In the lab, NaPb3 (Pm-3m) shows a volume of 29.13 Å³/atom (diffraction). L12 NaPb3 was studied in PBEsol, where its average volume per atom equals 28.5 A^3/atom.
Fe13Mn3 [P4/mmm] was studied in MEAM (force field), where its average volume per atom equals 11.8 A^3/atom.
InAlN2 [P3m1, no. 156] was studied in MACE-MPA-0 (machine-learned potential), where its average volume per atom equals 13.2 A^3/atom.
In experiments on CaSO4 (Cmcm), the volume is 12.73 Å³/atom (diffraction). Within r2SCAN, anhydrite (calcium sulphate) [Cmcm, no. 63] is found to have an average volume per atom of 12.7 A^3/atom.
Cd4S3Se [R3m, no. 160] was studied in Stillinger-Weber (force field), where its average volume per atom equals 25.5 A^3/atom.
Within PBE, PbCdH4 [P4/mmm, no. 123] is found to have an average volume per atom of 12.8 A^3/atom.
Experiment gives unstrained NbN (P-6m2) a volume of 10.44 Å³/atom (diffraction). Within PBEsol, WC-type niobium mononitride [P-6m2, no. 187] (-1% uniaxial strain along [0001]) is found to have an average volume per atom of 10.5 A^3/atom.
Within r2SCAN+rVV10, 2H-tin(IV) sulfide is found to have an average volume per atom of 23.0 A^3/atom.